Computed values

crystal; symmetry; case; measured; theory; remark; magnetic moment [μ_B/atom]
sodium chromite; #12; -; -; HSE03; -; 0.0
tungsten manganese silicide (W2Mn3Si); #194; alternating spin-up and spin-down (0001) planes; -; AM05; -; 0.0
magnesium iron oxide (MgFe11O16); #25; -; -; r2SCAN meta-GGA; -; 0.2
CrSb; P63/mmc; started as wurtzite; -; revPBE; -; 1.5
ordered FeSe0.5Te0.5; #164; -; -; PW91; -; 1.4
Ca3Mn2O7; Cmc21; -1.5% uniaxial strain along [001]; -; r2SCAN meta-GGA; -; 0.5
gadolinium yttrium oxide (GdYO3); #156; -; -; PBE0; -; 1.4
rubidium vanadium chloride (RbVCl3); #194; -; -; DFT (PBEsol); -; 0.6
yttrium iron boride (YFeB2); #62; -; -; DFT (PBE); -; 0.3
vanadium tungsten molybdenum telluride (V2WMoTe8); #156; (0001) biaxial strain, ε = +1%; -; DFT (PBE); -; 0.1
cubic VSrO3; -; -; -; DFT (PBEsol); -; 0.0
lithium ruthenium palladium oxide (Li3Ru3PdO8); #166; in the unit cell of Li3Fe3PdO8; -; r2SCAN meta-GGA; -; 0.2
RuRh2Co3 intermetallic; #156; -; -; DFT-LDA; -; 0.8
SrFe2Al9 intermetallic; #191; -; -; DFT (PBE); -; 0.0
Fe3Co2Ni7; P-4m2; +2.4% biaxial strain in the (001) plane; -; r2SCAN meta-GGA; -; 1.4
CoV3P4O16; #6; -; -; PBE+U; -; 0.1
CoFe2 intermetallic; #69; (001) biaxial strain, ε = -1%; -; DFT (PBEsol); -; 2.3
copper iron tin sulfide; #42; uniaxially strained by +1.5% along [100]; -; r2SCAN meta-GGA; -; 0.0
vanadium tin sulfide (VSnS4); #164; uniaxially strained by +0.5% along [1-100]; -; optB88-vdW; -; 0.2
cadmium nickel selenide (CdNiSe2); #160; (0001) biaxial strain, ε = +1.6%; -; DFT (PBE); -; 0.3
Fe2Co2Pd3Ni intermetallic; #10; (001) biaxial strain, ε = -1.6%; -; WC; -; 1.4
FePtNi6 intermetallic; #123; uniaxially strained by +3% along [100]; -; DFT (PBEsol); -; 0.8
vanadium ditelluride; -; 2D sheet, biaxially strained in plane by +2%; -; DFT (PBEsol); doubtful; 0.2
L12 Ni3Mn; -; uniaxially strained by +2% along [111]; unstrained Ni3Mn (Cu3Au type (L1_2), Pm-3m): saturation moment per atom 1.02 μB; DFT (PBE); -; 1.2
spinel cadmium chromium sulfide; -; -; saturation moment per atom 0.8286 μB (single crystal, 4.5 K, SQUID magnetometry at 1 T); DFT (PBEsol); -; 0.9
Mn2PCl; #187; -; -; DFT (PBE); -; 0.0
MgCdNi4O8; F-43m; -; -; DFT (PBEsol); -; 0.3
cesium rubidium iron arsenide (CsRbFe4As4); #65; -; -; DFT (PBE); -; 0.3
sodium lithium vanadium oxide (NaLiVO2); #8; uniaxially strained by +1.5% along [010]; -; DFT (PBE); -; 0.0
lithium neodymium silver phosphide (LiNd2AgP4); #115; in the unit cell of LiNd2AgAs4; -; DFT (PBE); -; 0.7
cobalt manganese bromide (CoMnBr4); -; 2D sheet; -; DFT (PBEsol); -; 1.3
HfRuTi2O8; C2/m; -; -; DFT (PBEsol); -; 0.2